revTPSS gives WRuCo<sub>2</sub> (I-4m2, No. 119) a theoretical band-gap energy of 0.0 eV.

DFT (r2SCAN) gives LiLuZn (P-62m, No. 189) a V/N of 20 A^3/atom.

DFT-PBEsol gives PbS2 (Pnnm) (remark: without LO-TO splitting) a highest phonon wavenumber at q = 0 (without LO–TO splitting) of 486 cm-1.

PET-OMAD-S (machine-learned potential) predicts that Zr<sub>4</sub>V<sub>3</sub>CrGe<sub>4</sub> (C2/m, No. 12) (remark: without LO-TO splitting) has a highest phonon wavenumber at q = 0 (without LO–TO splitting) of 294 cm-1.

GAM predicts that Ga3AlAs3Sb (R3m) has a compression modulus of 50 GPa.

r2SCAN+D3(BJ) predicts that TaNSe (R-3m, No. 166) (remark: doubtful: the gap is so narrow that the bands may be inverted) has an electron band mass of 1.41 m_0.

PET-MAD-S 1.6 (machine-learned potential) predicts that CsRbV<sub>2</sub>P<sub>4</sub> (F-43m, No. 216) has a V/N of 32 A^3/atom.

hybrid DFT (HSE06) predicts that AlBP<sub>2</sub> (P3m1, No. 156) (at 1.5 GPa) has a theoretical band-gap energy of 1.2 eV.

hybrid DFT (HSE06) gives ScNb<sub>2</sub>Mn<sub>3</sub> (P4/mmm, No. 123) (at 8 GPa) (remark: doubtful: the cells may be in different spin or electronic states, so their differences needn't come from the stated change; without LO-TO splitting) a highest phonon wavenumber at q = 0 (without LO–TO splitting) of 252 cm-1.

evGW@r2SCAN gives AlP (P4<sub>2</sub>/mnm, No. 136) (ε_[001] = -1.5%, uniaxial) a theoretical band-gap energy of 2.8 eV. As measured, unstrained AlP (zincblende, F-43m) has a band gap of 2.43 eV (300 K, indirect).

rVV10 predicts that NbO<sub>2</sub>F (Cc, No. 9) has a V/N of 15 A^3/atom.

DFT (r2SCAN) gives CsHF (C2/m, No. 12) (remark: doubtful) a lowest zone-center optical phonon frequency (negative if imaginary) of 34.35 cm-1, a mean electronic dielectric constant ε<sub>∞</sub> of 2.061 and a directionally averaged long-wavelength refractive index of 1.435.

DFT-PBEsol predicts that Y<sub>2</sub>Tl<sub>2</sub>SSe<sub>3</sub> (P3m1, No. 156) has a C13 of 30.48 GPa, a C33 of 83.00 GPa, a C44 of 25.68 GPa, a ν<sub>VRH</sub> of 0.271, a v<sub>L</sub> (polycrystal) of 3.470 km s⁻¹ and a polycrystalline transverse sound velocity of 1.946 km s⁻¹.

DFT (r2SCAN) gives Ag<sub>3</sub>AsS<sub>2</sub>Te<sub>2</sub> (C2, No. 5) (at the lattice parameters of Ag<sub>3</sub>SbS<sub>2</sub>Te<sub>2</sub>) a lowest zone-center optical phonon frequency (negative if imaginary) of 25.07 cm-1.

DFT-PBEsol gives ScGa2AlN4 (P-42m) (remark: without LO-TO splitting) a highest phonon wavenumber at q = 0 (without LO–TO splitting) of 692 cm-1.

r2SCAN-L gives Nb<sub>2</sub>Ga (I4/mmm, No. 139) a V/N of 17 A^3/atom.

DFT-PBEsol predicts that NaYO<sub>2</sub> (P6<sub>3</sub>/mmc, No. 194) (ε_[11-20] = -2%, uniaxial) has a V/N of 14 A^3/atom. In experiments on unstrained NaYO2 (C2/c), the volume is 13.62 Å³/atom (diffraction).

DFT (r2SCAN) predicts that ScInAl2N4 (R-3m) (-1.2% biaxial strain in the (0001) plane) has a lattice strain Δd/d<sub>0</sub> of the (0001) planes of 0.420 %.

DFT (r2SCAN) gives Ca<sub>2</sub>Pb<sub>3</sub>Bi<sub>2</sub>O<sub>2</sub> (P-4m2, No. 115) a crystallographic density D<sub>x</sub> of 8.081 g/cc, an average nearest-neighbor distance ⟨d<sub>NN</sub>⟩ of 2.637 Å, an a-axis lattice constant of 4.832 Å, a unit-cell parameter c of 10.13 Å and a mean distance between the lead site and the 2 closest atoms of 2.479 Å.

mBEEF predicts that MgCdZnS<sub>3</sub> (R3m, No. 160) (+2% [11-20] uniaxial strain, lateral dimensions fixed) has a theoretical lowest direct bandgap of 2.523 eV.

r2SCAN+SOC gives Rb2PtS2 (Immm) a formation enthalpy of -1.1 eV per atom.

HSEsol predicts that Cu<sub>2</sub>SiS<sub>2</sub>Te (Imm2, No. 44) (at 8 GPa) has a theoretical band-gap energy of 1.5 eV.

BEEF-vdW predicts that RhSb (P6<sub>3</sub>/mmc, No. 194) has a density of electronic states g(E) within roughly 0.2 eV on either side of the Fermi level of 0.532 states/eV per atom and a mean carrier speed at the Fermi energy of 6.727 10⁵ m/s.

HLE16 predicts that Na<sub>2</sub>GeBr<sub>2</sub>Cl<sub>2</sub> (Cmmm, No. 65) (ε_[010] = +1%, uniaxial) (remark: doubtful) has a mean electronic dielectric constant ε<sub>∞</sub> of 2.942 and a directionally averaged long-wavelength refractive index of 1.715.

DFT (LDA) gives Ru<sub>3</sub>Ni (Pmm2, No. 25) a V/N of 12 A^3/atom.

PBEsol+DMFT gives MnAl<sub>2</sub> (P6/mmm, No. 191) (remark: not the ground state) a largest screened d-shell local moment in the paramagnetic phase of 2.445 Bohr magnetons and a maximum instantaneous local moment of a d shell of 2.951 Bohr magnetons.

HSE06+D3(BJ) predicts that Hf<sub>2</sub>Te<sub>5</sub>Se (Pm, No. 6) has a V/N of 26 A^3/atom.

MS-PBEl predicts that CrCdInF<sub>6</sub> (P312, No. 149) has an electron band mass of 1.69 m_0.

PET-OMAD-S (machine-learned potential) gives Ba3SrGa4Si4 (P-6m2) a C44 of 38.31 GPa, a frequency of the highest optical mode at Γ in the computed cell of 347.1 cm-1, an enthalpy of mixing ΔH<sub>mix</sub> from the P-6m2 end members SrGaSi and BaGaSi of 4.103 meV atom⁻¹, a ν<sub>VRH</sub> of 0.194, a v<sub>L</sub> (polycrystal) of 4.541 km s⁻¹ and a polycrystalline transverse sound velocity of 2.798 km s⁻¹.

DFT (r2SCAN) gives Cu<sub>4</sub>Zr<sub>2</sub>Se<sub>3</sub>S<sub>3</sub> (Cm, No. 8) (under biaxial strain of -4.5% in the (001) plane) a longest S–X distance (X = first-shell neighbor) of 2.793 Å and a lattice strain Δd/d<sub>0</sub> of the (001) planes of 3.832 %.

PET-OMat-S+D3(BJ) (machine-learned potential) predicts that LiYPtSn (F-43m, No. 216) (remark: without LO-TO splitting) has a highest phonon wavenumber at q = 0 (without LO–TO splitting) of 336 cm-1.

DFT-PBEsol gives Al<sub>4</sub>NP<sub>2</sub>Bi (Pmm2, No. 25) a density of electronic states g(E) within roughly 0.2 eV on either side of the Fermi level of 0.309 states/eV per atom.